First-principles data

Calculations on Hg₃TeS₂ (Fdd2) with DFT-HSE06 yield a calculated minimum vertical gap between the valence and conduction bands of 0.11 eV.

Calculations on HoTa3O9 (P21/m) with r²SCANh, of the electrons alone, at long wavelengths yield a linear birefringence of 0.093 and an index of refraction (n) of 2.149.

With DFT-r2SCAN, we obtain for Mg₃Ga₂Se₆ (R3) an enthalpy of formation of -1.09 eV per atom.

Calculations on BaPo (barium polonide) (Fm3̄m) with perturbation theory (r²SCAN) yield a clamped-ion permittivity ε∞ used for AMSET transport calculations of 6.1.

With r²SCAN+U, we obtain for SrCu2O3 (Cmmm) a largest atomic magnetic moment of 0.59 Bohr magnetons, a magnetisation μ0M of 0.00 T and a lowest energy among non-FM spin configurations, referenced to FM of -167 meV per magnetic atom.

Calculations on MgV₃O₉ (C2/c) with r²SCAN+U yield a shear elastic modulus of 18 GPa and a Young's modulus of 44 GPa.

With r²SCAN+rVV10, we obtain for tetragonal thallium monoselenide a shear elastic modulus of 15 GPa and a Young's modulus of 40 GPa.

Calculations on Sc₄Mg₃Cu (P4/mmm) with DFT-r2SCAN yield a net magnetic moment μ of 0.00 μB/atom.

Calculations on Cs₂NaScI₆ (Fm3̄m) with r²SCAN+rVV10 yield an enthalpy of formation of -1.61 eV per atom.

Calculations on AgCuAl2S4 (I-4) (temperature: 300) with Boltzmann equation in r²SCAN yield a Tr(κL)/3 at 300 K from DFT (r2SCAN) and the Boltzmann transport equation of 2.03 W/(m·K), a minimum over directions of the lattice thermal conductivity κl at 300 K from r2SCAN Boltzmann transport of 1.80 W/(m·K), a highest-to-lowest directional ratio of lattice thermal conductivity κl at 300 K obtained by solving the BTE with r2SCAN force constants of 1.19, an average relative linewidth ⟨Γ/ω⟩ at 300 K from the r2SCAN phonon Boltzmann equation of 3.35 % and a fraction of the phonon thermal conductivity carried by interband tunneling at 300 K (r2SCAN BTE) of 7.11 %.

With DFT-HSE06, we obtain for K₄BeAs₂ (R3̄m) an average volume per atom of 34.7 Å³ per atom. In experiments on it, the volume is 34.33 Å³/atom (diffraction).

Calculations on Ni₂BiS (Pmma) with DFT-r2SCAN yield a spectral width of the hyperbolic region of 0.38 eV, a C* of 7, a color coordinate L* of 71.7, an a* of -3, a b* (yellowness/blueness) of 6 and a minimum ħω_p over polarizations of 1.78 eV.

Calculations on chalcopyrite cadmium germanium diphosphide with DFT-r2SCAN yield an average volume per atom of 22.5 Å³ per atom. As measured, CdGeP2 (I-42d) has a volume of 22.15 Å³/atom (diffraction).

With DFT-r2SCAN, we obtain for a (0001) slab of C₆N₁₆ (2,5,8-triazido-s-heptazine) (P6₃/m) an E_surf of 0.05 J/m^2.

With G0W0@r²SCAN, with spin-orbit coupling where it matters, at 300 K, we obtain for RbAg₂AsO₄ (I4̄2m) a m*_DOS (electrons, G0W0) of 0.29 m₀.

Calculations on CuGeAsSe (Pca21) with DFT-HSE06 yield a net magnetic moment μ of 0.00 μB/atom.

With DFT-r2SCAN, we obtain for KCa(CO3)F (P-6m2) an average volume per atom of 14.2 Å³ per atom. Experimentally, KCa(CO3)F (P-6m2) has a volume of 14.34 Å³/atom (295 K, diffraction).

With AMSET without the carriers' screening of phonons (r²SCAN's bands fitted to HSE06's, with spin-orbit coupling), we obtain for GeSiO₃ (R3̄) a hole mobility at 900 K (AMSET) of 8 cm² V⁻¹ s⁻¹, an AMSET-calculated p-type power factor maximized over carrier concentration at 900 K of 2.5 μW/(cm K²), a Seebeck coefficient calculated with AMSET at 900 K and a hole concentration of 10¹⁹ cm⁻³ of 329 μV/K, a p-type zT_max at 900 K for an assumed κ_lat of 0.19, an AMSET hole mobility along the second-best axis at 900 K of 8 cm² V⁻¹ s⁻¹ and a polar optical phonon scattering rate of holes in the pure crystal at 900 K of 347.8 per ps.

With DFT-r2SCAN, we obtain for BaLa₂Ru (Pmmn) an enthalpy of formation of -0.20 eV per atom.

With r²SCAN+rVV10, we obtain for SnO₂ (tin(IV) oxide) (P3̄m1) a net magnetic moment μ of 0.00 μB/atom.

With DFT-r2SCAN, we obtain for PdGe2 (Pnnm) an enthalpy of formation of -0.18 eV per atom.

With DFT-r2SCAN, we obtain for YZr2N3 (P-3m1) a calculated density of 6.80 g/cm3, an E_hull (compound itself excluded from the hull) of 9 meV/atom and a total density of states (TDOS) at EF of 0.26 per eV per atom.

Calculations on Hf11Ga10 (I4/mmm) with DFT-r2SCAN yield a bulk modulus B of 130 GPa.

With DFT-r2SCAN, we obtain for CdAlSbS (R3m) a calculated density of 4.45 g/cm3, an E_hull (compound itself excluded from the hull) of 18 meV/atom and a cohesive energy of the solid of 3.12 eV per atom.

Calculations on the (110) surface of Fe2NiB (I-4) with DFT-r2SCAN yield a work function Φ of 4.51 eV.

Calculations on a (1 0 0) slab of SrWN₃ (P2₁/c) with r²SCAN+rVV10 yield an ionization potential (IP) of 3.49 eV.

With r²SCAN+rVV10, we obtain for CsNdHgTe₃ (Cmcm) (remark: 4f levels left out) a calculated Eg of 1.28 eV.

With DFT-HSE06, we obtain for SrLaZnRuO₆ (P2₁) (temperature: 300) (remark: without scattering by spins) a HSE06 BTE lattice thermal conductivity κL in the best-conducting direction at 300 K of 3.18 W/(m·K), a mean phonon thermal conductivity κph at 300 K for isotopically pure material (Boltzmann transport, HSE06) of 3.04 W/(m·K), an a-axis lattice thermal conductivity at 300 K (BTE, HSE06) of 3.14 W/(m·K), a HSE06-BTE κl ∥ b at 300 K of 2.76 W/(m·K) and a lattice part of the thermal conductivity parallel to c at 300 K (Boltzmann transport theory, HSE06 hybrid DFT) of 3.17 W/(m·K).

Calculations on BiSbTe₃ (P2/m) with r²SCAN+rVV10 yield a r2SCAN phonon thermal conductivity in the a direction at 300 K from Boltzmann transport theory of 1.87 W/(m·K), a lattice thermal conductivity along the b axis at 300 K (BTE, r2SCAN) of 1.76 W/(m·K), a κL along c at 300 K (r2SCAN-BTE) of 0.59 W/(m·K), a phonon mean-free-path at a normalised accumulated thermal conductivity of 0.5 at 300 K (Peierls–Boltzmann equation, r²SCAN) of 30.7 nm, an isotopically pure average lattice thermal conductivity at 300 K (r2SCAN, BTE) of 1.39 W/(m·K) and a four-phonon scattering fraction for heat-carrying modes at 300 K from the Boltzmann transport equation with r2SCAN of 7.7 %. In experiments on BiSbTe3 (R-3m), the thermal conductivity is 0.6 W/(m K) (single crystal, in the basal plane, 298 K, lattice part, p-type) and the thermal conductivity is 1 W/(m K) (lattice part, p-type).

Calculations on Ca₂La₈Cr₅Ti₅O₃₀ (P1̄) with r²SCAN+U yield a largest atomic magnetic moment of 2.37 Bohr magnetons, a magnetisation μ0M of 0.00 T and a lowest energy among non-FM spin configurations, referenced to FM of -43 meV per magnetic atom.

Calculations on SrB₄O₇ (strontium tetraborate) (Pmn2₁) with DFT-HSE06 yield an enthalpy of formation of -2.73 eV per atom. In the lab, it shows a formation enthalpy of -3332.6 kJ/mol (orthorhombic, 298 K).

Calculations on Al5As3S3 (Cm) with G0W0@r²SCAN yield a calculated Eg,dir − Eg (G0W0, no excitonic effects) of 0.00 eV.